orthorhombic CsSr2Br5 (#71) by r2SCAN+rVV10 shifted to the HSE06 gap -> photon energy at which the direct absorption coefficient reaches 1 μm⁻¹ 5.41 eV, calculated excess of the optical onset over the energy gap 0.26 eV, photon energy at which the direct absorption coefficient reaches 10 μm⁻¹ 6.42 eV, α_direct at λ = 589 nm 0.00 per μm, ideal solar cell efficiency η (thickness L = 0.5 μm, direct absorption) 0.0 %
tetragonal La2ZrN2Te2 (#139) by r2SCAN + SOC -> valence-band split-off energy 0.56 eV, valence-band spin splitting 0.00 meV, linear spin-splitting coefficient for holes 0.00 eV Å, conduction-electron spin splitting 0.00 meV, spin-splitting parameter α of the conduction band 0.00 eV Å
tetragonal CdZnSe2 (#122) by GW (G0W0@r2SCAN) -> calculated Eg (direct) 2.12 eV, Z_VBM 0.78, Z(CBM) 0.81, calculated Eg^SOC 2.01 eV, calculated Eg^dir (with SOC) 2.01 eV [observed: CdZnSe2 (alloy, F-43m): band gap 2.1 eV (experimental value quoted from Adachi's 2009 compilation)]
orthorhombic Mg2Co2Ga (#71) by r²SCAN -> dNN(Co–Co) 2.35 angstrom, Co–Ga nearest-neighbor distance 2.39 angstrom, Mg–Co nearest-neighbor distance 2.70 angstrom
orthorhombic Fe5Al3 (#65) by r²SCAN -> Fe 3d contribution to N(EF) in states per eV per Fe atom 0.81, Al 3p contribution to N(EF) in states per eV per Al atom 0.24
monoclinic Ca4GaSn (#15) by r²SCAN -> occupation n_4s per Ga atom 1.6, DOS-weighted average of E − EF over occupied Ga 4s states -5.81 eV, occupation n_4p per Ga atom 3.5, DOS-weighted average of E − EF over occupied Ga 4p states -1.19 eV, occupation n_5s per Sn atom 1.7, DOS-weighted average of E − EF over occupied Sn 5s states -7.22 eV
orthorhombic Ag5CrBr8 (#65) by HSE06 -> calculated energy gap 1.70 eV
orthorhombic PtAu6In (#38) by r²SCAN -> Fermi-level DOS including spin-orbit effects 0.34 per eV per atom